{"compound": "TiHf2Sc3C4", "space_group": "P3m1", "method": "r2SCAN", "volume [A^3/atom]": 14.9}
{"compound": "Al2CuAgTe4", "space_group": "I-4", "method": "HSE06+D3", "volume [A^3/atom]": 27.7}
{"compound": "Ge2MoN4", "space_group": "P63/mmc", "method": "r²SCANh", "volume [A^3/atom]": 11.4}
{"compound": "SnRh2Ca", "space_group": "Fm-3m", "method": "r2SCAN", "volume [A^3/atom]": 17.5}
{"compound": "BiKTe2", "space_group": "R-3m", "method": "r2SCAN", "volume [A^3/atom]": 37.2}
{"compound": "Sn3Zr2Hf4N4", "space_group": "P3m1", "method": "r2SCAN", "volume [A^3/atom]": 15.9}
{"compound": "Ni2B", "space_group": "I4/mcm", "method": "r2SCAN", "volume [A^3/atom]": 8.5, "observed": "volume = 8.82 Å³/atom (diffraction)"}
{"compound": "TlCrGeSeS3", "space_group": "P-1", "method": "r2SCAN", "volume [A^3/atom]": 26.0}